* monoclinic Cd<sub>2</sub>BiAg<sub>3</sub>O<sub>6</sub> in C2/m: GW (G0W0@HSE06) calculated band gap 1.56 eV
* tetragonal Rb<sub>2</sub>O<sub>4</sub>Cl in P4<sub>2</sub>/mnm: DFT-HSE06 calculated band gap 0.16 eV
* BaPdAsO6 in P312: DFT-HSE06 calculated band gap 0.28 eV
* YbSbO3 in R-3: DFT-HSE06 calculated band gap 3.27 eV
* monoclinic FePbKOF<sub>6</sub> in P2<sub>1</sub>/m: DFT-HSE06 calculated band gap 4.14 eV
* orthorhombic Ag<sub>3</sub>La<sub>2</sub> in Cmcm: DFT-r2SCAN calculated band gap 0.00 eV
* monoclinic AuBS<sub>2</sub> in C2/c: GW (G0W0@r2SCAN) calculated band gap 2.77 eV
* zircon-type VYO<sub>4</sub>, at the r2SCAN geometry: G0W0@HSE06 calculated band gap 5.30 eV; vs experiment: band gap 3.8 eV (zircon, single crystal, optical absorption and reflectance)
* rhombohedral SrCr<sub>3</sub>B<sub>4</sub>O<sub>12</sub> in R32: DFT-HSE06 calculated band gap 0.28 eV
* Ag2CuSbS4 in I-42m: GW (G0W0@HSE06) calculated band gap 0.99 eV
* triclinic Ag<sub>6</sub>CaF<sub>12</sub> in P-1: DFT-HSE06 calculated band gap 1.60 eV
* hexagonal LaBr<sub>3</sub>, r2SCAN+rVV10 optimized structure: G0W0@r2SCAN calculated band gap 5.56 eV; vs experiment: band gap 5.3 eV
* Cs2CoPu3O12 in P-1: r2SCAN+U calculated band gap 0.96 eV
* B<sub>x</sub>Ga<sub>1−x</sub>N (x = 0.946) in P6<sub>3</sub>/mmc, randomly substituted solid solution: DFT-HSE06 (remark: The cell didn't keep the structure that is given, since its layers have bonded to each other (one Ga-N contact between them has closed from 3.33 to 2.06 Å), so its values are those of a distorted form) calculated band gap 5.31 eV
* K3CeF8 in Pm-3m: DFT-HSE06 calculated band gap 0.30 eV
* half-Heusler PdScSb: GW (G0W0@r2SCAN) calculated band gap 0.39 eV; vs experiment: band gap 0.23 eV
* chalcopyrite MnGeAs<sub>2</sub>, at the r2SCAN geometry: r2SCAN+DMFT at 600 K, paramagnetic calculated band gap 0.70 eV
* tetragonal NiCs<sub>2</sub>I<sub>4</sub> in P4/mmm: DFT-HSE06 calculated band gap 2.11 eV
* trigonal PtCaSbO<sub>6</sub> in P-31c: DFT-HSE06 calculated band gap 0.50 eV
* alpha-CuSCN, at the r2SCAN geometry: G0W0@r2SCAN, plus r2SCAN's shift by spin-orbit coupling calculated band gap 4.01 eV; vs experiment: CuSCN (β): optical gap 3.6 eV (p-type, excess CNS, diffuse reflectance)
* rhombohedral Ce<sub>3</sub>NaRb<sub>4</sub>S<sub>8</sub> in R-3m: DFT-HSE06 calculated band gap 1.15 eV
* monoclinic Nb<sub>3</sub>CuO<sub>8</sub> in P2<sub>1</sub>/c, at the r2SCAN geometry: G0W0@PBE calculated band gap 1.50 eV; vs experiment: band gap 1.27 eV (powder, optical absorption edge)
* AgCuGa2O4 in P-6m2: GW (G0W0@r2SCAN) calculated band gap 1.63 eV
* tetragonal BeCu<sub>2</sub>GeTe<sub>4</sub> in I-4: GW (G0W0@HSE06) calculated band gap 0.95 eV
* triclinic Fe<sub>2</sub>CoCsCl<sub>8</sub> in P-1: DFT-HSE06 calculated band gap 0.47 eV
* orthorhombic CeSr<sub>2</sub>O<sub>4</sub> in Pbam: GW (G0W0@r2SCAN) calculated band gap 4.45 eV
* orthorhombic NpNiBaSe<sub>3</sub> in Cmcm: DFT-HSE06 calculated band gap 0.37 eV
* monoclinic FeYCsS<sub>3</sub> in P2<sub>1</sub>/m: DFT-HSE06 calculated band gap 2.35 eV
* orthorhombic SnZnCu<sub>2</sub>S<sub>4</sub> in Pmn2<sub>1</sub>: GW (G0W0@r2SCAN) calculated band gap 1.12 eV
* orthorhombic KV<sub>2</sub>O<sub>13</sub>I<sub>3</sub> in Ima2, at the r2SCAN geometry: G0W0@HSE06 calculated band gap 3.41 eV
* RbCeSeS in R3m: DFT-HSE06 calculated band gap 3.07 eV
* monoclinic Pu<sub>2</sub>Na<sub>3</sub>SbSe<sub>6</sub> in C2/m: DFT-HSE06 calculated band gap 2.31 eV